Computed values

C2SiTi3 (space group P63/mmc), +0.5% uniaxial deformation along [1-100] | DFT-r2SCAN | mean density of states in a window of roughly ±0.4 eV centred on EF 0.302 states/eV per atom | energy relative to the unstrained structure 0.293 meV/atom | axial stress under uniaxial loading (tensile positive) 1.694 GPa
SrRuO3 (space group Pnma), +3% shear strain between [010] and [001] | DFT-PBE | mean density of states in a window of roughly ±0.4 eV centred on EF 0.467 states/eV per atom | spin polarisation near the Fermi level -32.64 % | maximum spin magnetic moment on a single atom 1.364 μB; vs experimental value: SrRuO3 (Pnma): ordered moment 1.4 μB (for Ru, at a low temperature, by neutron diffraction, on a powder)
AgCo2CuNb2 (space group Pmma) | DFT-PBEsol | mean density of states in a window of roughly ±0.4 eV centred on EF 1.298 states/eV per atom | spin polarisation near the Fermi level -2.52 % | maximum spin magnetic moment on a single atom 0.461 μB
V5Si3 (space group P63/mcm) | WC | mean density of states in a window of roughly ±0.4 eV centred on EF 0.940 states/eV per atom | maximum spin magnetic moment on a single atom 0.001 μB
Mo3ReS8 (space group P-6m2) | GFN1-xTB (tight binding) (remark: doubtful: it relaxed to a cell whose proportions differ from the given one's by over 8%) | mean density of states in a window of roughly ±0.4 eV centred on EF 0.207 states/eV per atom
CN2Ta6 (space group P-31c) | rSCAN | mean density of states in a window of roughly ±0.4 eV centred on EF 0.289 states/eV per atom
MgNi4S8 (space group R-3m) | DFT-r2SCAN (remark: doubtful) | mean density of states in a window of roughly ±0.4 eV centred on EF 0.485 states/eV per atom
ZrNbN2 (space group Imma) | WC | mean density of states in a window of roughly ±0.4 eV centred on EF 0.396 states/eV per atom